DFT results

Crystal	Space group	System	Theory	Remark	Result	measured
InSe (indium monoselenide)	-	isolated sheet	PET-OMAD-S+D3(BJ) (machine-learned potential)	-	formation energy from the elements -0.32 eV/atom	-
cubic barium stannate	-	-	DFT-r2SCAN	doubtful: it includes the strain energy of another functional's geometry	formation energy from the elements -2.47 eV/atom	-
WSSe	-	isolated sheet, parallel-stacked bilayer with Se in the hollow position	DFT-PBE	doubtful	E_vac − E_CBM 4.55 eV	-
Sr2TiSnO6	P4/mmm, No. 123	-	DFT (LDA)	doubtful	effective mass of electrons 0.61 m₀	-
WMoSe4	P-6m2	-	rVV10	-	computed VBM–CBM gap 0.83 eV	Mo0.5W0.5Se2 (monolayer, P63/mmc): optical gap = 1.57 eV (monolayer, 300 K, photoluminescence)
Bi2S3 (bismuth sulfide)	-	isolated sheet, 2L, parallel orientation, S eclipsing S	PET-OMAD-S+D3(BJ) (machine-learned potential)	-	interlayer binding energy Eb of the two sheets 0.323 J/m2	-
Ga6P5As	Cm, No. 8	-	DFT-PBEsol	-	density 4.380 g/cc; mean nearest-neighbour distance 2.358 Å; length of lattice vector a 6.701 Å; cell parameter along the b axis 11.61 Å; lattice parameter c 6.701 Å; angle β between the conventional lattice vectors a and c 109.5 deg	-
InGaAl2N4	P3m1, No. 156	superlattice with a 1 + 1 repeat	TASK	-	computed VBM–CBM gap 2.30 eV	-
BiSbTe3	-	isolated sheet, bilayer, one layer rotated by 180°, Te over deeper-lying Te	PBE+D3(BJ)	-	computed minimum direct band gap 0.564 eV	-
LiCuTa2O6	R-3, No. 148	superlattice with a 2 + 2 repeat	DFT-r2SCAN	-	directional harmonic mean hole mass ⟨1/mh*⟩⁻¹ 2.491 m₀	-
MgCdTe2	P-4m2	-	DFT-PBEsol	-	density 4.815 g/cc; mean nearest-neighbour distance 2.793 Å; length of lattice vector a 4.583 Å; lattice parameter c 6.437 Å; average distance from Mg to its 4 nearest neighbors 2.786 Å	-
IrO2	-	sheet	r2SCAN+rVV10	doubtful: it includes the strain energy of another functional's geometry	formation energy from the elements -0.59 eV/atom	-
TiPtSiGe	Pm, No. 6	superlattice with a 1 + 1 repeat	optB88-vdW	-	computed VBM–CBM gap 0.00 eV	-
Pb2HfTiN4	Cm, No. 8	superlattice with a 1 + 1 repeat	DFT-PBEsol	-	polycrystalline transverse sound velocity 2.027 km s⁻¹; Debye temperature from elastic wave velocities 264.5 K	-
In6N2P2SbAs	P3m1, No. 156	superlattice with a 2 + 2 repeat	DFT-PBE	doubtful: the k-mesh, or the interpolation on it, may be too coarse	average distance from Sb to its 4 nearest neighbors 2.824 Å	-
Mn2CoNiSi2	P-6m2	1 + 1 superlattice	DFT-PBEsol	-	density 7.169 g/cc; mean nearest-neighbour distance 2.325 Å; length of lattice vector a 3.908 Å; lattice parameter c 4.967 Å; average distance from Co to its 11 nearest neighbors 2.469 Å; average distance from Ni to its 11 nearest neighbors 2.475 Å	-